crystal, space group, case, functional, remark, result, expt.
rhombohedral Al₄C₃, No. 166, "[11̄00], [112̄0] shear strain component = +2.4%", HSE, -, computed lowest direct band-gap energy E_dir 2.854 eV; hole conductivity effective mass (directional harmonic mean) 0.702 m₀; elastic strain energy 2.335 meV atom⁻¹; σ_shear 2.740 GPa, -
Sc5GaN6, C2/m, +2% biaxial strain in the (001) plane, HSE, -, cell parameter a 5.573 Å; unit-cell edge length b 9.646 Å; unit-cell edge length c 5.434 Å; density ρ 4.581 g cm⁻³; mean distance to the closest neighbouring atom 2.240 Å; d_min(Sc–first shell) 2.236 Å, -
InAsS₄, No. 82, -, HSE, -, C13 15.84 GPa; C33 29.37 GPa; C44 15.69 GPa; Voigt-Reuss-Hill Poisson ratio ν_VRH 0.240; polycrystalline P-wave velocity 3.050 km/s; transverse elastic wave velocity in the polycrystal 1.784 km/s, -
UCu₂Si₂, No. 129, -, r²SCAN, -, mean density of states in a window of roughly ±0.2 eV centred on EF 0.669 states/eV per atom; electron spin polarization in an energy window around EF 53.64 %; highest spin magnetic moment among all atomic sites 2.421 μB, "UCu2Si2 (I4/mmm): ordered moment = 2 μB (for U, neutron powder diffraction)"
Co₄IrNiAl₂, No. 65, -, LDA, -, mean density of states in a window of roughly ±0.2 eV centred on EF 1.070 states/eV per atom; electron spin polarization in an energy window around EF -20.69 %; highest spin magnetic moment among all atomic sites 0.530 μB, -
KTlI₂, No. 166, under 8 GPa pressure, LDA, -, computed lowest direct band-gap energy E_dir 2.758 eV, -
LaAlS₃, No. 167, uniaxial strain ∥ [11̄00]: -3%, PET-MAD-S 1.6 (machine-learned potential), -, "elastic strain energy 5.519 meV atom⁻¹; uniaxial stress (+ tensile, − compressive) -2.977 GPa", -
AgFe₂SbTe₄, No. 121, -, r²SCAN, not the ground state, C13 21.90 GPa; C33 36.27 GPa; C44 11.73 GPa; highest spin magnetic moment among all atomic sites 3.104 μB; Voigt-Reuss-Hill Poisson ratio ν_VRH 0.325; polycrystalline P-wave velocity 2.756 km/s, -
SeS₂, No. 205, -, PBEsol+D3(BJ), -, computed bandgap 0.00 eV, -
ordered Al₀.₆₂₅Ga₀.₃₇₅N, No. 21, uniaxial strain ∥ [100]: -1.5%, HSE, doubtful, hole conductivity effective mass (directional harmonic mean) 0.543 m₀, -
GdAgOSe, No. 129, -, r²SCAN, -, incompressibility 82 GPa, -
LaTa2Ge2, I4/mmm, +0.75% biaxial strain in the (100) plane, r²SCAN, -, unit-cell edge length c 12.31 Å; density ρ 10.31 g cm⁻³; mean distance to the closest neighbouring atom 2.782 Å; d_min(La–first shell) 3.199 Å; distance from La to its farthest first-shell neighbor 3.199 Å; lattice strain perpendicular to the (100) planes -0.901 %, -
Cs2PbF2Br4, I4/mmm, -, GGA-PBEsol, -, mean atomic volume 33.0 Å3/atom, -
Mg₃Cd₂ZnTe₆, No. 156, -, HSE, -, me* 0.15 m₀, -
Ni₂Pd₄Au₃In₃, No. 156, -, vdW-DF-C09, doubtful: it includes the strain energy of another functional's geometry, formation energy per atom -0.20 eV/atom, -
InVO₄, No. 88, -, HSE, -, computed bandgap 3.20 eV, -
BaLaMn2S5, P4/mmm, -1.5% biaxial strain in the (001) plane, OFR2, -, total magnetic moment per atom 0.97 μ_B/atom, -
Ti₂Ru₇, No. 69, -, optB88-vdW, -, mean density of states in a window of roughly ±0.2 eV centred on EF 1.280 states/eV per atom, -
Hf3SnS5Te3, P3m1, -, MS-PBEl, doubtful: it includes the strain energy of another functional's geometry, formation energy per atom -0.99 eV/atom, -
cubic GaN, -, uniaxial strain ∥ [110]: +1.6%, LDA, -, me* 0.16 m₀, "unstrained GaN (zincblende, F-43m): electron mass = 0.15 m_e (band edge)"
HfZrV6Ge4, Amm2, +1.2% biaxial strain in the (001) plane, GGA-PBEsol, -, mean atomic volume 15.3 Å3/atom, -
SrCrO₂, No. 123, -1% isotropic strain within the (100) plane, r²SCAN, -, mean atomic volume 13.4 Å3/atom, -
Zr2PdAuGa2, P-3m1, P-3m1 order with 38% unlike pairs, GGA-PBEsol, -, mean density of states in a window of roughly ±0.4 eV centred on EF 0.627 states/eV per atom, -
In₄PAsSb₂, No. 39, under 2 GPa pressure, r²SCAN, -, mean atomic volume 29.8 Å3/atom, -